| Compound | Symmetry | System | Method | Calculated band gap [eV] | observed |
|---|---|---|---|---|---|
| Al<sub>2</sub>GeTe | I-42d | sheared by +2.25% between the [100] and [001] axes | GGA-PBEsol | 0.91 | - |
| O<sub>8</sub>ScV<sub>2</sub>Y | I-4 | - | HSEsol | 3.96 | - |
| AlInMgSe<sub>4</sub> | Imma | - | GGA-PBEsol | 1.01 | - |
| AgCuSe<sub>4</sub>SiZn | I-4 | - | GGA-PBEsol | 0.26 | - |
| AlB4N5 | I-4m2 | at 7.5 GPa | r2SCAN50 | 7.65 | - |
| BrCl<sub>2</sub>Rb | R-3m | - | vdW-DF2 | 1.79 | - |
| SrCa2O3 | P-3m1 | at 12 GPa | DSH | 6.59 | - |
| CuGaSeTe | I2<sub>1</sub>2<sub>1</sub>2<sub>1</sub> | - | r2SCAN+rVV10+SOC | 0.44 | CuGaSeTe (I-42d): band gap = 1.5 eV (film, optical transmittance and reflectance) |
| BaCaBeSb2 | Cmc21 | +1.6% biaxial strain in the (100) plane | HSE | 0.71 | - |
| B<sub>2</sub>NP | Pmc2<sub>1</sub> | under biaxial strain of +3.6% in the (001) plane, other dimensions fixed | r²SCAN | 1.13 | - |
| CuZn2AlTe4 | I-42m | - | GGA-PBEsol | 1.14 | - |
| Mg<sub>5</sub>S<sub>2</sub>Te<sub>3</sub> | I-4m2 | sheared by +5.4% between the [110] and [001] axes | BLYP | 2.06 | - |
| In7As2Sb5 | R3m | -0.75% uniaxial strain along [11-20] | HSE | 0.00 | - |
| Pb<sub>4</sub>Se<sub>3</sub>Te | Imm2 | - | HSE | 1.37 | - |
| Ag<sub>3</sub>Al | R-3m | - | mBEEF | 0.00 | - |
| Zr3Te2Se | R32 | - | HSE | 0.00 | - |